DFT results

trigonal ZrTiWN$_{3}$ (space group P3m1) by rSCAN → density of states N(E) averaged over approximately E$_{F}$ ± 0.2 eV 0.443 states/eV per atom
cubic Mg$_{3}$P$_{2}$ (space group Pn$\bar{3}$m) by SevenNet-0 (machine-learned potential) → V/N 22 Å3/atom; vs observed: volume 20.75 Å³/atom (diffraction)
tetragonal PbSn$_{2}$O$_{3}$ (space group P4/nmm), ε_[001] = -1.5%, uniaxial by PBE0@PBE → calculated lowest direct bandgap 2.721 eV
Li5Cl4Br (space group I4/mmm), at 4 GPa by PBEsol → relative volume change -9.270 %
Sr2MnV2O9 (space group P21) by PBE+U → lattice constant a 8.297 Å, length of lattice vector b 5.857 Å, c lattice constant 9.073 Å, cell angle beta (conventional cell) 114.5 degrees
orthorhombic Fe$_{7}$Co (space group Cmmm) by LDA → total magnetic moment per atom 2.1 μ_B/atom
CdZn9 (space group Amm2), +0.75% biaxial strain in the (001) plane by r²SCAN → maximum first-shell bond length around zinc 3.095 Å, (001) out-of-plane strain -0.814 %
GeSb$_{2}$S$_{4}$, 2D slab by PBE (remark: doubtful) → electron affinity (EA) 5.0 eV
In$_{2}$Te$_{3}$, 2D slab by PBEsol → vacuum work function 5.3 eV
Ba2Pd4PAs3 (space group P4mm) by SCAN → calculated VBM–CBM gap 0.0 eV
CrCl3, sheet, +1.5% biaxial strain in its plane by LDA → electron affinity (EA) 5.1 eV
zinc-blende GaN, P = 2 GPa by PBEsol → V/N 11 Å3/atom; vs observed: GaN (P63mc) at ambient pressure: volume 11.52 Å³/atom (diffraction)